Computed values

Co2O8S2Te (space group C2/c) by r2SCAN meta-GGA → magnetic moment 0.00 μB/atom
AuCu2Ti (space group P4/mmm) by DFT (PBEsol) → magnetic moment 0.13 μB/atom
CoPt (space group Pm-3m) by PW91 → magnetic moment 1.14 μB/atom; vs experiment: CoPt (L1_0, P4/mmm): saturation moment per atom = 0.95 μB (sample only partially ordered, neutron diffraction)
NbS3TeV (space group P3m1) by PBE+D3(BJ) → magnetic moment 0.13 μB/atom
Sr2NiWO6 (space group I4/m), at 10 GPa by DFT (PBE) → magnetic moment 0.20 μB/atom
Heusler Co2SiV by DFT-LDA → magnetic moment 0.70 μB/atom
HfO8V3 (space group C2/m) by DFT-LDA → magnetic moment 0.25 μB/atom
BiFe2O6Ti (space group R3), uniaxially strained by -2.25% along [0001] by DFT (PBE) (remark: not the ground state) → magnetic moment 0.90 μB/atom
AlFe2Mn (space group I4/mmm) by HSE06 hybrid DFT → magnetic moment 0.00 μB/atom; vs experiment: AlFe2Mn (L2_1, Fm-3m): saturation moment per atom = 0.395 μB
As3Fe2Mn3Ru (space group Amm2), uniaxially strained by +1.6% along [100] by DFT (PBE) → magnetic moment 1.39 μB/atom
B2Co3Er (space group P6/mmm) by DFT (PBEsol) (remark: doubtful) → magnetic moment 0.48 μB/atom; vs experiment: saturation moment per atom = 1.483 μB (magnetization at 4.2 K up to 7 T)
vanadium dioxide (VO2) (space group Fm-3m) by LDA+U → magnetic moment 0.33 μB/atom
AgCo2Cu (space group R3m), biaxially strained by -1% in the (0001) plane by DFT (PBEsol) → magnetic moment 0.81 μB/atom
FeLa2LiO6 (space group R-3), biaxially strained by +2.4% in the (0001) plane by WC+U → magnetic moment 0.30 μB/atom
lithium chromium oxide (LiCrO2) (space group C2/m) by optB86b-vdW → magnetic moment 0.00 μB/atom
CoIrW (space group Imma) by AM05 → magnetic moment 0.33 μB/atom
CoNi3Al4 (space group Im-3m), +1% biaxial strain in the (001) plane by r2SCAN meta-GGA → magnetic moment 0.19 μB/atom
F12MnSb2, ultrathin sheet, uniaxially strained in-plane by +1.5%, normal to a shortest lattice vector by HSE03 → magnetic moment 0.33 μB/atom
CuF6Sn (space group R-3), uniaxially strained by -2% along [0001] by DFT (PBE) → magnetic moment 0.12 μB/atom
Li4NiO7Si2 (space group Cc) by r2SCAN meta-GGA → magnetic moment 0.14 μB/atom
GdIr4As6 (space group C2/c) by PBE+U → magnetic moment 0.64 μB/atom
CoF6Ti (space group Fm-3m), biaxially strained by -1.5% in the (001) plane by DFT (PBEsol) (remark: not the ground state) → magnetic moment 0.38 μB/atom
Co2Sc (space group Fd-3m) by DFT (PBE) → magnetic moment 0.60 μB/atom
zinc-blende chromium(II) selenide by r2SCAN meta-GGA → magnetic moment 2.00 μB/atom